First-principles data

[r2SCAN] Al2Se5 (I4/m), ε_[100] = -2%, uniaxial: c lattice constant = 6.426 angstrom, crystallographic density Dx = 4.305 g cm⁻³, mean nearest-neighbour distance = 2.450 angstrom, smallest first-neighbour distance of selenium = 2.414 angstrom, largest Se–ligand distance in the first coordination shell = 2.679 angstrom, mean transverse normal strain = -0.005 %
[r2SCAN] FrRbNa2OBr2 (I4mm) (remark: doubtful: two programs disagree under PBEsol): c lattice constant = 18.15 angstrom
[r2SCAN] Rh4Bi4Se3S (R3), +1.6% uniaxial strain along [11-20]: c lattice constant = 10.92 angstrom, crystallographic density Dx = 9.985 g cm⁻³, mean nearest-neighbour distance = 2.582 angstrom, smallest first-neighbour distance of selenium = 2.546 angstrom, largest Se–ligand distance in the first coordination shell = 2.755 angstrom, mean transverse normal strain = -0.422 %
[PBEsol] Hf3ZrO8 (P-4m2), -1.5% (100) biaxial strain: c lattice constant = 10.18 angstrom, crystallographic density Dx = 9.678 g cm⁻³, mean nearest-neighbour distance = 2.064 angstrom, smallest first-neighbour distance of hafnium = 2.054 angstrom, largest Hf–ligand distance in the first coordination shell = 2.080 angstrom, ε⊥ (normal to the (100) plane) = 1.225 %
[r2SCAN] Ga5PAsSb3 (R3m), ε_[11-20] = +0.5%, uniaxial: c lattice constant = 51.17 angstrom, crystallographic density Dx = 5.250 g cm⁻³, mean nearest-neighbour distance = 2.506 angstrom, smallest first-neighbour distance of gallium = 2.360 angstrom, largest Ga–ligand distance in the first coordination shell = 2.661 angstrom, mean transverse normal strain = -0.140 %
[r2SCAN] Ti3ReNi2 (P4/mmm), ε_[100] = -3%, uniaxial: c lattice constant = 8.897 angstrom, crystallographic density Dx = 8.947 g cm⁻³, mean nearest-neighbour distance = 2.606 angstrom, smallest first-neighbour distance of nickel = 2.580 angstrom, largest Ni–ligand distance in the first coordination shell = 3.112 angstrom, mean transverse normal strain = 1.058 %
[r2SCAN] B2NP (I-42d), ε_[100] = +1%, uniaxial: c lattice constant = 8.107 angstrom, crystallographic density Dx = 3.195 g cm⁻³, mean nearest-neighbour distance = 1.717 angstrom, smallest first-neighbour distance of boron = 1.644 angstrom, largest B–ligand distance in the first coordination shell = 1.650 angstrom, mean transverse normal strain = -0.178 %
[r2SCAN] WRu4Al3 (I4/mmm), ε_[100] = -1.5%, uniaxial: c lattice constant = 12.09 angstrom, crystallographic density Dx = 10.23 g cm⁻³, mean nearest-neighbour distance = 2.579 angstrom, smallest first-neighbour distance of tungsten = 2.591 angstrom, largest W–ligand distance in the first coordination shell = 2.623 angstrom, mean transverse normal strain = 0.422 %
[r2SCAN] Ni2AgZn (P4/mmm), at 6 GPa: c lattice constant = 6.179 angstrom, crystallographic density Dx = 9.890 g cm⁻³, mean nearest-neighbour distance = 2.467 angstrom, ⟨dNN⟩ (Ni site, 12-fold coordination) = 2.611 angstrom
[r2SCAN] Ga3B4P7 (I-4m2), -1% (100) biaxial strain: c lattice constant = 35.14 angstrom, crystallographic density Dx = 3.759 g cm⁻³, mean nearest-neighbour distance = 2.077 angstrom, smallest first-neighbour distance of boron = 2.018 angstrom, largest B–ligand distance in the first coordination shell = 2.043 angstrom, ε⊥ (normal to the (100) plane) = 0.416 %
[HSE06] Hg2Mg2Se3Te (P-4m2), -1.6% biaxial strain in the (100) plane: c lattice constant = 11.94 angstrom, crystallographic density Dx = 5.882 g cm⁻³, mean nearest-neighbour distance = 2.628 angstrom, smallest first-neighbour distance of mercury = 2.674 angstrom, largest Hg–ligand distance in the first coordination shell = 2.790 angstrom, ε⊥ (normal to the (100) plane) = 1.508 %
[HSE06] ZnN6 (C2) (remark: doubtful: two programs disagree under PBEsol): c lattice constant = 7.278 angstrom
[r2SCAN] Pb2SnSSe2 (P-3m1), +1% biaxial strain in the (10-10) plane: c lattice constant = 10.61 angstrom, crystallographic density Dx = 7.119 g cm⁻³, mean nearest-neighbour distance = 3.006 angstrom, smallest first-neighbour distance of tin = 3.016 angstrom, largest Sn–ligand distance in the first coordination shell = 3.028 angstrom, ε⊥ (normal to the (10-10) plane) = -0.892 %
[r2SCAN] MgZnSSe (R3m), -2.4% biaxial strain in the (10-10) plane: c lattice constant = 19.13 angstrom, crystallographic density Dx = 3.769 g cm⁻³, mean nearest-neighbour distance = 2.373 angstrom, smallest first-neighbour distance of zinc = 2.316 angstrom, largest Zn–ligand distance in the first coordination shell = 2.455 angstrom, ε⊥ (normal to the (10-10) plane) = 2.182 %
[r2SCAN] K3InI4 (I4/mmm), ε_[100] = +1%, uniaxial: c lattice constant = 14.14 angstrom, crystallographic density Dx = 3.455 g cm⁻³, mean nearest-neighbour distance = 3.524 angstrom, smallest first-neighbour distance of indium = 3.521 angstrom, largest In–ligand distance in the first coordination shell = 3.565 angstrom, mean transverse normal strain = -0.101 %
[r²SCAN+D3(BJ)] iron monosulfide (P4/nmm), ε_[100] = -2%, uniaxial: c lattice constant = 4.999 angstrom, crystallographic density Dx = 4.659 g cm⁻³, mean nearest-neighbour distance = 2.134 angstrom, smallest first-neighbour distance of iron = 2.134 angstrom, largest Fe–ligand distance in the first coordination shell = 2.151 angstrom, mean transverse normal strain = 0.841 % [experiment: unstrained FeS (mackinawite, P4/nmm): density 4.3 g/cm³ (natural mineral, minor Ni, calculated from X-ray cell); unstrained FeS (tetragonal PbO-type, P4/nmm): c = 5.043 Å (single crystal, X-ray diffraction)]